When the (110) surface of MnCoNi2B2 in Fmm2 (5.4 Å film) is calculated with PBEsol, the magnetization M is 0.6 μB/atom.

We ran PBE+D3(BJ) on the hexagonal close-packed Zn(0001) surface (7.4 Å film) and found that its workfunction is 4.2 eV. Measurements on the (0001) surface of Zn (P63/mmc) find a work function of 4.26 eV ((0001) face, photoelectric).

We ran HSE06@PBE on HfMoO5 in Cm (remark: doubtful: the cells may differ in a second way, such as a distortion that only some of them made, so their differences needn't come from the stated change) and found that its calculated minimum vertical band gap is 2.495 eV.

We ran PBE on neutral antisite arsenic on the boron sublattice in rhombohedral Al3BAs4 in R3m, no. 160 (32-atom cell, from the pure elements) (remark: doubtful: it includes the strain energy of another functional's geometry) and found that its energy of formation is -0.3 eV.

When tetragonal ZrCo2Si2 in I4/mmm, no. 139 is calculated with PBEsol, the density of states within about 0.4 eV of the Fermi energy is 0.554 states/eV per atom.

We ran PBE+D3(BJ) on a sheet of Ga2TeSe in R3m (1 layer) (remark: doubtful) and found that its valence band maximum below the vacuum level is 5.1 eV.

We ran PBEsol on the (100) surface of NbGa3 in I4/mmm (9.4 Å film) and found that its average distance from each atom to its closest neighbor is 2.668 Å, its vertical distance between the film's topmost and bottommost nuclei is 7.739 Å and its minimum nearest-neighbour distance is 2.593 Å.

We ran PBEsol on Sn2GeSiO8 in C2 (remark: doubtful) and found that its harmonic average of the effective mass of holes over crystal directions is 4.380 mₑ.

We ran PBEsol on the cubic NiSi2(110) surface in Fm-3m, no. 225 (9.5 Å film) and found that its average distance from each atom to its closest neighbor is 2.302 Å, its vertical distance between the film's topmost and bottommost nuclei is 7.696 Å and its minimum nearest-neighbour distance is 2.262 Å.

When tetragonal LaSbTe in P4/nmm, no. 129 is calculated with PBE, the unit-cell parameter a is 4.423 Å, the c is 9.643 Å, the density ρ is 6.834 g/cm^3, the average distance from each atom to its closest neighbor is 3.214 Å and the minimum nearest-neighbour distance is 3.128 Å. When it is measured, a = 4.44 Å.

When a (10-10) surface slab of Ta2C (about 11 Å thick) is calculated with PBE, the workfunction is 3.6 eV.

When an isolated sheet of orthorhombic Sb2S3 in Pnma, no. 62 (2 layers) is calculated with HSE06@PBE, the calculated electronic band gap is 1.8 eV. As measured, bulk Sb2S3 (Pnma) has a band gap of 1.78 eV (298 K, direct).

We ran RPBE on rhombohedral Pd4MnMgLi2 in R-3m, no. 166 and found that its density of states within about 0.4 eV of the Fermi energy is 0.260 states/eV per atom, its spin polarisation near the Fermi level is -5.74 % and its maximum site-projected spin moment is 3.786 Bohr magnetons.

We ran HSE06@PBE on a sheet of SnGe2Sb6Te12 and found that its calculated electronic band gap is 1.0 eV.

We ran PBE on orthorhombic ordered ZnS0.75Se0.25 in Amm2, no. 38 and found that its unit-cell parameter a is 3.903 Å, its b lattice parameter is 7.807 Å, its c is 11.03 Å, its density ρ is 4.313 g/cm^3, its average distance from each atom to its closest neighbor is 2.372 Å and its avg. distance from Zn to its 4 NNs is 2.390 Å.

We ran PBE on the (100) surface of OsRuAl4 in C2/m (4.2 Å film) and found that its workfunction is 3.4 eV.

When the neutral gallium vacancy in GaSb (32-atom cell, Sb-rich) is calculated with PET-MAD-S 1.6 (machine-learned potential), the energy of formation is 1.8 eV.

When the (11-20) surface of MgMnMo2N4 in P-3m1 (5.7 Å film) is calculated with HSE03 (remark: doubtful: this k-mesh is coarse for a metal), the workfunction is 4.1 eV.

We ran MACE-MPA-0 (machine-learned potential) on monoclinic ordered Sc0.5In0.5N in C2/m, no. 12 and found that its bulk elastic modulus is 162 GPa.

When an isolated sheet of Bi3SbSe6 is calculated with PBE, the valence band maximum below the vacuum level is 5.7 eV.

We ran SevenNet-l3i5 (machine-learned potential) on the (100) surface of KZn2Ga2 in P4/nmm (6.7 Å film) and found that its specific surface energy is 0.3 J m⁻².

When the neutral cadmium vacancy (next to 3 S and 1 Se) in trigonal ZnCdSSe in P3m1, no. 156 (32-atom cell, from the pure elements) is calculated with PET-OMat-S (machine-learned potential), the energy of formation is 3.1 eV.

When orthorhombic GaAlNAs in Pmm2, no. 25 is calculated with SevenNet-0 (machine-learned potential), the average volume per atom is 16 Å^3/atom.

When a sheet of W2Mo2S5Se3 in Cm (1 layer) is calculated with HSE06@PBE, the calculated electronic band gap is 2.2 eV.

When the chalcopyrite InAgSe2(110) surface in I-42d, no. 122 (13.1 Å film) is calculated with optB86b-vdW, the conduction band minimum below the vacuum level is 4.9 eV.

We ran PBE on ScGaF6 in R-3 (remark: doubtful) and found that its electron effective mass is 0.97 mₑ.

We ran PBEsol on the rhombohedral NbCsF6(11-20) surface in R-3, no. 148 (8.0 Å film) and found that its valence band maximum below the vacuum level is 9.6 eV.

We ran r²SCAN on the neutral vanadium vacancy in AlV2C MAX phase in P63/mmc, no. 194 (32-atom cell) and found that its density of states within about 0.4 eV of the Fermi energy is 0.529 states/eV per atom.

We ran PBE+D3 on ZnCdP4 in F222 and found that its ΔE_mix vs. I4122 CdP2 and I4122 ZnP2 is 0.330 meV/atom.

We ran HSE06 on an isolated sheet of rhombohedral SnSb2Te4 in R-3m, no. 166 (1 layer) and found that its valence band maximum below the vacuum level is 5.0 eV.

We ran SevenNet-l3i5 (machine-learned potential) on Na4Zn4AsPSb2 in I4mm and found that its bulk elastic modulus is 32 GPa.

We ran PBEsol on the monoclinic ordered Sn0.5Ge0.5O2(001) surface in P21/c, no. 14 (4.9 Å film) and found that its valence band maximum below the vacuum level is 7.4 eV.